Simulation summary

Task: estimate the rSCAN result for Ta₅HfC₆ (P-3m1).
Answer: mean atomic volume 11.3 Å³/atom

Task: estimate the OFR2 result for CuS (P63mc) (+1.2% biaxial strain in the (0001) plane).
Answer: near-Fermi-level density of states (DOS, window half-width ≈ 0.4 eV) 0.815 states/eV per atom

Task: estimate the r2SCAN result for LuLa₃S₄F₄ (Imm2).
Answer: formation enthalpy -3.35 eV/atom

Q: What does r2SCAN give for Sn₂As₂Te₅ (Cm)?
A: The mean bond length between the As site and its 6 nearest neighbours is 3.010 angstrom.

Q: What does PBEsol give for Sc5AlN6 (P-3m1)?
A: The formation enthalpy is -1.95 eV/atom.

Q: What does BEEF-vdW give for PtVGe (P2₁/m)?
A: The formation enthalpy is -0.36 eV/atom.

Task: estimate the PBEsol result for Al₂BaSi₂ (P-3m1).
Answer: mean atomic volume 23.6 Å³/atom
When Al2BaSi2 (Pnma) is measured, the volume is 23.16 Å³/atom (298 K, diffraction).

Task: estimate the BLYP result for MgRb₂SiS₄ (I-42m) (remark: without LO-TO splitting).
Answer: highest-frequency Γ mode without LO–TO splitting 471 1/cm

Q: What does WC give for Y₂SbO₂ (I4/mmm)?
A: The near-Fermi-level density of states (DOS, window half-width ≈ 0.2 eV) is 0.134 states/eV per atom.

Q: What does r2SCAN0 give for PbF₄ (Fdd2) (at the lattice parameters of ZrF₄)?
A: The calculated band-gap energy is 4.79 eV.

Task: estimate the HSE06 result for Cs₂TeCl₂Br₄ (I4/mmm).
Answer: formation enthalpy -1.26 eV/atom

Q: What does LDA give for YHTeSe (Pm) (remark: doubtful: it includes the strain energy of another functional's geometry)?
A: The formation enthalpy is -0.96 eV/atom.